Formula, Space group, Case, measured, Theory, Remark, Result
CuTaS2, P6_3mc, -, -, LDA, -, density of states within about 0.2 eV of the Fermi level 0.047 states/eV per atom
Zn3Hf, I4/mmm, -, -, TPSS, -, density of states within about 0.2 eV of the Fermi level 0.322 states/eV per atom
half-Heusler MgNiBi, F-43m, at 2 GPa, -, PBEsol, -, density of states within about 0.2 eV of the Fermi level 0.466 states/eV per atom; mean Fermi velocity 7.003 10⁵ m/s
ReSeTe, P-3m1, -, -, LDA, -, density of states within about 0.2 eV of the Fermi level 0.738 states/eV per atom
rock salt zinc(II) selenide, -, -, -, PBEsol, -, density of states within about 0.2 eV of the Fermi level 0.282 states/eV per atom; mean Fermi velocity 5.121 10⁵ m/s
AuBSi, P6_3/mmc, -, -, PBEsol, -, density of states within about 0.2 eV of the Fermi level 0.156 states/eV per atom
PtNi2Pd2Si3, Pm, constrained to the Pd2Ni2GeSi3 lattice, -, PBE, -, density of states within about 0.2 eV of the Fermi level 0.505 states/eV per atom
Ni, Fm-3m, at 4.5 GPa, "Ni (fcc, Fm-3m) at ambient pressure: ordered moment = 0.6 μB (for Ni, 0 K, neutron diffraction)", LDA, -, density of states within about 0.2 eV of the Fermi level 1.611 states/eV per atom; mean Fermi velocity 2.926 10⁵ m/s; spin polarisation near the Fermi level -79.09 %; largest spin moment on one atom 0.604 μB; enthalpy relative to the hcp structure -21.94 meV/atom
CuIn, R-3m, at 15 GPa, -, PBEsol, -, density of states within about 0.2 eV of the Fermi level 0.331 states/eV per atom; mean Fermi velocity 11.60 10⁵ m/s
Se, Pm-3m, -, -, PBE+D3(BJ), -, density of states within about 0.2 eV of the Fermi level 0.476 states/eV per atom; energy relative to the P3121 structure 104.0 meV/atom
hexagonal chromium monotelluride, -, -, "ordered moment = 2.45 μB (NiAs type, for Cr)", MS2, not the ground state, density of states within about 0.2 eV of the Fermi level 1.225 states/eV per atom; largest spin moment on one atom 3.224 μB
TaHfO4, I-4m2, 12 GPa, -, PBEsol, -, density of states within about 0.2 eV of the Fermi level 0.457 states/eV per atom
InRh3Fe2, P-3m1, "+1% biaxial strain in (11-20), no Poisson relaxation", -, PBEsol, -, "density of states within about 0.2 eV of the Fermi level 1.046 states/eV per atom; spin polarisation near the Fermi level -79.58 %; largest spin moment on one atom 3.165 μB; mean in-plane stress, positive in tension 4.198 GPa"
SnAl2PbO6, Fm-3m, constrained to the PbTi2SnO6 lattice, -, PBEsol, -, density of states within about 0.2 eV of the Fermi level 0.733 states/eV per atom
fcc Ir, Fm-3m, at 4.5 GPa, "Ir (Fm-3m): product of resistivity and mean free path = 3.8 10⁻¹⁶ Ω m² (film, 295 K, by Fuchs' model, Fuchs-Sondheimer fit of resistivity against thickness)", PBEsol, -, "density of states within about 0.2 eV of the Fermi level 0.942 states/eV per atom; mean Fermi velocity 7.702 10⁵ m/s; Drude plasma energy (mean over directions) 10.52 eV; resistivity times mean free path, ρλ (mean over directions) 3.722 10⁻¹⁶ Ω m²"
PbSn, R-3m, -1.5% biaxial strain in the (10-10) plane, -, PBEsol, -, "density of states within about 0.2 eV of the Fermi level 0.512 states/eV per atom; mean Fermi velocity 13.48 10⁵ m/s; mean in-plane stress, positive in tension 0.096 GPa"
beta′-RuNb, -, uniaxial strain ε = -1.2% along [110], -, r2SCAN, -, density of states within about 0.2 eV of the Fermi level 1.058 states/eV per atom; mean Fermi velocity 5.025 10⁵ m/s
Al4CuRu, P4/mmm, under biaxial strain of -1% in the (001) plane, -, PBEsol, -, "density of states within about 0.2 eV of the Fermi level 0.343 states/eV per atom; energy relative to the unstrained cell 2.265 meV/atom; mean in-plane stress, positive in tension -2.219 GPa"
NbPtS2Se2, C2/m, on the lattice of VPtS2Se2, -, r2SCAN, -, density of states within about 0.2 eV of the Fermi level 0.601 states/eV per atom
NiAs-type SnAu, -, -, -, PBEsol, -, density of states within about 0.2 eV of the Fermi level 0.334 states/eV per atom; mean Fermi velocity 11.32 10⁵ m/s
AlZr2, I4/mcm, under biaxial strain of -1% in the (001) plane, -, r2SCAN, -, "density of states within about 0.2 eV of the Fermi level 0.949 states/eV per atom; energy relative to the unstrained cell 1.776 meV/atom; mean in-plane stress, positive in tension -1.579 GPa"
Sn2HfSTe4Se, -, 2D sheet, -, PBE, -, density of states within about 0.2 eV of the Fermi level 0.276 states/eV per atom
NbHf2Sc, Pmm2, "-3% biaxial strain in (001), no Poisson relaxation", -, PBE, -, "density of states within about 0.2 eV of the Fermi level 0.972 states/eV per atom; mean Fermi velocity 2.860 10⁵ m/s; energy relative to the unstrained cell 31.66 meV/atom; mean in-plane stress, positive in tension -8.160 GPa"
Ni2FeO3, P-3m1, under biaxial strain of +1.6% in the (10-10) plane, -, vdW-DF-C09, not the ground state, "density of states within about 0.2 eV of the Fermi level 1.004 states/eV per atom; spin polarisation near the Fermi level -35.68 %; largest spin moment on one atom 3.531 μB; energy relative to the unstrained cell 2.153 meV/atom; mean in-plane stress, positive in tension 2.618 GPa"